DFT results

B9 C2 Cs2 N7 in Amm2, No. 38
functional: r2SCAN meta-GGA
mean surface energy of the equilibrium morphology: 0.53 J/m^2
relative area of the most exposed facet family in the Wulff construction: 73 %
Wulff shape flatness: 6.4

CsPt2Ge2 in I4/mmm, (001) surface
functional: DFT (PBE)
surface energy per unit area: 0.24 J/m^2

B1 La2 Pd8 in Amm2, No. 38
functional: r2SCAN meta-GGA
net magnetic moment μ: 0.00 μB/atom

knock-on displacement of Hg in InAs at a strain of −2%
functional: VASP (LDA)
E_d: 7.22 eV
minimum electron energy for atomic displacement: 456 keV
E_a (return): 0.333 eV
relaxation volume of the pair: -19.8 Å^3

ZrBiH in P4/nmm
functional: r²SCAN+rVV10
net magnetic moment μ: 0.00 μB/atom

F3 O1 Ta1 in Cmcm, No. 63
functional: r²SCAN+rVV10
V/N: 12.8 Å³/atom

CuXeI in P4/nmm, (203) surface
functional: r²SCAN+D4
surface energy per unit area: 0.10 J/m^2

Ag1 Ba2 Pd1 (110) in Fm3̄m, No. 225
functional: r2SCAN meta-GGA
workfunction: 2.10 eV

Ag1 Mg1 Pt7 (0001) in P312, No. 149
functional: DFT (PBE)
workfunction: 5.50 eV

CsBaI3 in Cmcm
functional: r²SCAN+U, at the ground state's structure
estimated 5d level depth (E_C − E_5d) of divalent europium: 0.79 eV

Rh Σ5(310) grain boundary co-doped with B and Zr
functional: DFT (PBE)
grain boundary formation energy: -0.064 J/m^2
solute segregation energy: -1.06 eV per solute
segregation energy E_seg of the most weakly bound solute atom: -0.707 eV
grain boundary expansion: 1.23 Å

Pd1 Ru1 Sb4 Th2 in P4̄m2, No. 115
functional: DFT (PBEsol)
V/N: 23.5 Å³/atom

Al1 La2 Rh2 in C2/c, No. 15
functional: DFT (PBEsol)
theoretical density: 7.89 g/cm^3
electronic density of states at the Fermi level N(E_F): 0.56 per eV per atom

Sn impurity in strained Si(001) under As (ε = −1%, Δμ_As = −0.1 eV)
functional: our DFT code (r²SCAN)
chemical potential Δμ at clearing: -0.987 eV
mean surface stress: 1.87 N/m
absolute chemical potential offset from the nearest phase boundary: 0.89 eV
energy of the segregated relative to the unsegregated state: -0.492 eV

LiYF4 in I41/a, gap: HSE06, wavelength: 589, thickness: 500
functional: r²SCAN with independent particles and HSE06's gap
difference in optical absorption threshold between polarizations: 0.01 eV
absorption coefficient at 589 nm: 0.00 per μm
ε_∞ (IPA): 2.19
Abbe value: 102.3

cubic (3C) SiC film 7 microns thick with a dopant density of 1 x 10^16 cm^-3
functional: VASP (mBJ)
BV: 600 V
E_th,h: 3.68 eV

Cl2 F2 Hf1 in I4/mmm, No. 139
functional: r2SCAN meta-GGA
calculated electronic band gap: 3.73 eV

CaSn3 in Pm-3m
functional: DFT (PBE)
theoretical density: 6.04 g/cm^3
E_hull (compound itself excluded from the hull): -36 meV per atom
energy of cohesion: 3.25 eV per atom
electronic density of states at the Fermi level N(E_F): 0.25 per eV per atom
experiment: density 5.989 g/cm³ (298 K)

Al4 Ga1 Mo1 in P6₃22, No. 182, no spin
functional: r2SCAN meta-GGA
heat of formation: -0.23 eV per atom

C defect in Al₃₅Ga₁₀In₃N₄₈ (−1.5% strain)
functional: HSE (32% exact exchange)
energy relative to the unstrained binaries: 68 meV per cation

LuPaO4 in P4/mmm
functional: r2SCAN meta-GGA
remark: without LO-TO splitting
highest Γ-point phonon frequency: 636 cm^-1

Li1 Sc1 Te2 in P3̄m1, No. 164
functional: r²SCAN+rVV10
heat of formation: -1.40 eV per atom

Ru1 Sn1 Th1 in Pnma, No. 62
functional: r2SCAN meta-GGA
net magnetic moment μ: 0.00 μB/atom

ordered ThGe₀.₅Si₁.₅ in Imm2, No. 44
functional: r²SCAN+rVV10
theoretical density: 8.22 g/cm^3
E_hull (compound itself excluded from the hull): 53 meV per atom
energy of cohesion: 5.84 eV per atom
electronic density of states at the Fermi level N(E_F): 0.68 per eV per atom

Cu1 Hf2 Sb3 (001) in P4̄m2, No. 115
functional: DFT (PBE)
surface energy per unit area: 0.67 J/m^2

In1 Na1 Se2 in R3̄m, No. 166
functional: r2SCAN meta-GGA
V/N: 24.1 Å³/atom
experiment: volume 23.79 Å³/atom (diffraction)

Ir1 Lu3 in Pnma, No. 62
functional: r2SCAN meta-GGA
theoretical density: 12.14 g/cm^3
E_hull (compound itself excluded from the hull): -5 meV per atom
energy of cohesion: 5.69 eV per atom
electronic density of states at the Fermi level N(E_F): 0.66 per eV per atom

CsSrPd3Sb3 in C2/m
functional: r²SCAN+rVV10
heat of formation: -0.71 eV per atom

Mo2 Sb1 Ta7 in P4/nmm, No. 129
functional: r²SCAN+rVV10
heat of formation: -0.09 eV per atom

Eu1 F3 in P6₃/mmc, No. 194
functional: r2SCAN meta-GGA
remark: the magnetic order is undecided
FM stabilisation energy against the most favourable competing order: 1 meV per magnetic atom

Ba2HIO6 in Cm
functional: r2SCAN meta-GGA
donor level depth E_C − E_D (hydrogenic model): 120.71 meV
orbit radius of a donor electron in the hydrogenic model: 6.0 Å
static dielectric constant for point-charge screening: 11.0

+1%-strained NC–Si(NH)–O–Si–Cl dimer structure
functional: DFT (PBE)
ΔE(strain + steric): 1.03 eV per dimer